| compound | symmetry | case | theory | remark | result | experimental value |
|---|---|---|---|---|---|---|
| VMg3O4 | Cmmm, no. 65 | - | TASK | doubtful | hole effective mass (harmonic mean over directions) 4.166 m_0 | - |
| InBa2O3Br | P4/nmm, no. 129 | - | MS1 | - | hole effective mass (harmonic mean over directions) 0.863 m_0 | - |
| C17H22B10 | P-1, no. 2 | at 1.5 GPa | LDA | doubtful | hole effective mass (harmonic mean over directions) 2.978 m_0 | - |
| AlBNP | C2/m, no. 12 | at 10 GPa | r²SCAN+rVV10 | - | hole effective mass (harmonic mean over directions) 0.557 m_0 | - |
| CH3Br | P21/c, no. 14 | same cell size and shape as CH3Cl | rVV10 | doubtful | hole effective mass (harmonic mean over directions) 2.502 m_0 | - |
| K2PbMo2O8 | R-3m | on the lattice of Tl2PbMo2O8 | OFR2 | - | hole effective mass (harmonic mean over directions) 1.274 m_0 | - |
| ScB2N3 | P63/m, no. 176 | same cell size and shape as AlB2N3 | r²SCAN+rVV10 | - | hole effective mass (harmonic mean over directions) 1.714 m_0 | - |
| AlFeNaH6 | P312, no. 149 | (0001) biaxial strain, ε = -1.5% | PBEsol | doubtful | hole effective mass (harmonic mean over directions) 7.737 m_0 | - |
| SnLa2BaO6 | R-3, no. 148 | - | SG4 | - | hole effective mass (harmonic mean over directions) 1.124 m_0; Hill shear modulus 39.52 GPa; polycrystalline Young's modulus (Hill) 103.2 GPa; elastic modulus C11 187.8 GPa; elastic modulus C12 92.94 GPa | - |
| C4H9NO2Se | P-1 | -1% uniaxial strain along [010] | rVV10 | doubtful | hole effective mass (harmonic mean over directions) 2.443 m_0 | - |
| MgLiBN2 | I-4m2, no. 119 | - | r²SCAN+rVV10 | - | hole effective mass (harmonic mean over directions) 1.172 m_0 | - |
| niningerite (magnesium sulfide) | - | - | LDA | - | hole effective mass (harmonic mean over directions) 0.477 m_0 | - |
| LiH3O2 | C2/m, no. 12 | biaxially strained by +1.5% in the (001) plane, cell otherwise fixed | r²SCAN+D3(BJ) | doubtful | hole effective mass (harmonic mean over directions) 3.535 m_0 | - |
| CsHgN3O6 | R3 | - | PBEsol+D3(BJ) | doubtful | hole effective mass (harmonic mean over directions) 1.273 m_0 | - |
| 2H-tungsten diselenide | - | [11-20]–[1-100] shear strain: +2.25% | rev-vdW-DF2 | - | hole effective mass (harmonic mean over directions) 0.896 m_0; energy relative to the unstrained structure 2.501 meV per atom; shearing stress (τ) 1.725 GPa | WSe2 (1H monolayer, P63/mmc): hole mass 0.4 m_e (monolayer, doped, scanning SET compressibility) |
| PdLi2Br6 | R-3, no. 148 | - | r²SCAN+D3(BJ) | - | hole effective mass (harmonic mean over directions) 1.062 m_0; Hill shear modulus 10.42 GPa; polycrystalline Young's modulus (Hill) 26.31 GPa; elastic modulus C11 45.74 GPa; elastic modulus C12 11.83 GPa | - |